Q: What does SCAN give for HfTe in No. 109?
A: The volume per atom is 23 Å³ per atom.

Measurements on CoSnF6 (R-3) find a volume of 13.65 Å³/atom (diffraction).
Q: What does DFT-PBEsol give for CoSnF6 in No. 148?
A: The volume per atom is 14 Å³ per atom.

Task: estimate the r2SCAN+SOC result for ordered Zn0.5Hg0.5Te in No. 31 (at a pressure of 1 GPa).
Answer: volume per atom 31 Å³ per atom

Experimentally, unstrained AgGaSe2 (I-42d) has a volume of 24.26 Å³/atom (diffraction).
Task: estimate the optB86b-vdW result for chalcopyrite AgGaSe2 in I-42d (+0.8% uniaxial strain along [110]).
Answer: volume per atom 25 Å³ per atom

Task: estimate the r2SCAN+D3(BJ) result for In4GaAs3Sb2 in R3m (at 6 GPa).
Answer: volume per atom 27 Å³ per atom

Task: estimate the DFT-PBEsol result for Bi2O2Te in I4/mmm.
Answer: volume per atom 20 Å³ per atom

As measured, TiS (P63/mmc) has a volume of 15.18 Å³/atom (diffraction).
Q: What does DFT-PBEsol give for TiS in No. 194?
A: The volume per atom is 14 Å³ per atom.

Task: estimate the DFT-PBEsol result for Sc6AgAuIn4 in No. 139.
Answer: volume per atom 21 Å³ per atom

Q: What does DFT-HSE06 give for Ba2GaBiO6 in Fm-3m?
A: The volume per atom is 14 Å³ per atom.

Measurements on Ga (Cmcm) find a volume of 18.63 Å³/atom (220 K, diffraction).
Q: What does PET-OMat-S (machine-learned potential) give for Ga in No. 166?
A: The volume per atom is 23 Å³ per atom.

Q: What does DFT-PBEsol give for Sn7C in No. 8?
A: The volume per atom is 29 Å³ per atom.

Task: estimate the DFT-PBEsol result for ordered GaAs0.5Sb0.5 in No. 166.
Answer: volume per atom 21 Å³ per atom